crystal	space group	case	theory	result	measured
F4 Sc1 Tl1	I4/mcm	-	DFT-r2SCAN	net magnetic moment μ 0.00 μB/atom	-
Mn1 Pb3 S4	P4/nmm	transition: Néel	r2SCAN fit to orders	Weiss constant from a fit to ordered spin states -2175 K; magnon bandwidth from energy mapping 132 meV; magnon velocity from energy mapping 39.5 km/s	-
Be9 Ga2 Nb2 Ni6	R-3m	-	DFT-r2SCAN	V/N 10.3 Å^3/atom	-
Np2 O2 Sn1	I4/mmm	-	DFT-PBE	largest atomic magnetic moment 2.99 Bohr magnetons; Js 0.85 T; magnitude of the spin polarisation of the Fermi-level density of states 90 %; energy of the lowest non-ferromagnetic order relative to the ferromagnetic state 2 meV per magnetic atom	-
Ir1 S2 Tl1	P6₃/mmc	-	r2SCAN+rVV10	shear modulus G 33 GPa; Young's modulus of elasticity 88 GPa	-
Ba1 Mn4 O12 Sr3	P-6m2	-	PBEsol+DMFT at 600 K, paramagnetic	largest DMFT instantaneous local moment m_inst along the spin quantisation axis 3.13 Bohr magnetons; DMFT long-time local moment along one axis in the paramagnetic state, maximum over sites 2.9 Bohr magnetons; DMFT band gap in the paramagnetic phase 2.2 eV	-
Mn2 O6 Pb1 Y1	Pmc2₁	-	DFT-r2SCAN	V/N 11.3 Å^3/atom	-
Cs1 Ni1 O2	I-42d	-	r2SCAN+U fit to orders, Monte Carlo	antiferromagnetic ordering temperature T_N by total-energy mapping 768 K	-
H4 Na1 Ti1	P4/nbm	-	DFT-r2SCAN	largest atomic magnetic moment 0.49 Bohr magnetons; Js 0.00 T; energy of the lowest non-ferromagnetic order relative to the ferromagnetic state -55.3 meV per magnetic atom	-
Li2ZnSnSe4	Pc	-	DFT-r2SCAN	V/N 24.9 Å^3/atom	volume = 24.45 Å³/atom (296 K, diffraction)
B1 Ba1 Mn1 O4	Pnma	-	r2SCAN+U+rVV10	calculated lowest direct bandgap 1.94 eV	-
Br1 Tl1	I4₁md	-	vdW-DF-cx	net magnetic moment μ 0.00 μB/atom	-
Pa1 Rh1 Zn1	P-6m2	-	DFT-r2SCAN	V/N 18.3 Å^3/atom	-
chalcopyrite AuInTe₂	-	-	r2SCAN+rVV10	E_form -0.24 eV per atom	-
BaMgZr2S6	P-31m	-	DFT-HSE06	calculated bandgap 2.39 eV	-
Bi2 O5 V1	Cmc2₁	-	DFT-r2SCAN	V/N 14.7 Å^3/atom	-
RhPtAg2Cd4	P4/mmm	-	DFT-r2SCAN	net magnetic moment μ 0.00 μB/atom	-
CdCl2-type CdBr₂	R-3m	-	DFT-HSE06	calculated bandgap 4.03 eV	band gap = 4.47 eV
S4 Ti1 V2	C2/m	-	DFT-PBEsol	V/N 15.2 Å^3/atom	-
LaMgAuSb2	P3m1	-	PBE0	calculated lowest direct bandgap 1.53 eV; theoretical density 7.20 g/cm³	-
Mg2BeP2	P-4m2	-	LAK	V/N 15.8 Å^3/atom	-
In2AlBr6	P-4	-	r2SCAN+rVV10	theoretical density 3.99 g/cm³; E_compound − E_competing phases 25 meV per atom; cohesion energy 3.02 eV per atom	-
Cr2 Eu4 H3 N5	Pmmm	-	DFT-r2SCAN	V/N 12.0 Å^3/atom	-
Ga2 Te6 Zn3	C2	-	DFT-HSE06	calculated bandgap 1.52 eV	Ga2 Te6 Zn3 (alloy, F-43m): band gap = 1.53 eV (300 K, handbook value)
CsFeO2	Pnma	-	DFT-r2SCAN	largest atomic magnetic moment 3.47 Bohr magnetons; Js 0.00 T; energy of the lowest non-ferromagnetic order relative to the ferromagnetic state -506.8 meV per magnetic atom	CsFeO2 (Pbca): ordered moment = 3.9 μB (for Fe, neutron powder diffraction)
Pd1 Se1 Ta3	P4/nmm	-	DFT-PBE	E_form -0.41 eV per atom	-
O2 Si1	I4/mmm	-	DFT-r2SCAN	theoretical density 1.55 g/cm³; E_compound − E_competing phases 20 meV per atom; cohesion energy 6.45 eV per atom	O2 Si1 (hexagonal quartz-like): density = 2.65 g/cm³; O2 Si1 (α-quartz, P3221): cohesive energy = 1859 kJ/mol (298 K, enthalpy of atomisation from thermochemical data)
Be1 Hf1 N2	I-42d	-	r2SCAN+rVV10	net magnetic moment μ 0.00 μB/atom	-
Ca4 Cl16 Cs5 Rb3	Pmc2₁	-	r2SCAN+rVV10	E_form -2.54 eV per atom	-
As1 F1 Sr2	P4/nmm	-	DFT-r2SCAN	V/N 24.9 Å^3/atom	-
Be1 Ca2 N4 W1	I-4	-	r2SCAN+rVV10	theoretical density 5.27 g/cm³; E_compound − E_competing phases 5 meV per atom; cohesion energy 5.61 eV per atom	-
Cr2 Hg1 Se4	P6₃mc	double counting: following, kelvin: 600	PBEsol+DMFT at 600 K, paramagnetic	DMFT band gap in the paramagnetic phase 0.6 eV; DMFT long-time local moment along one axis in the paramagnetic state, maximum over sites 3.3 Bohr magnetons; largest DMFT instantaneous local moment m_inst along the spin quantisation axis 3.49 Bohr magnetons	Cr2 Hg1 Se4 (spinel, Fd-3m): optical gap = 0.84 eV (298 K)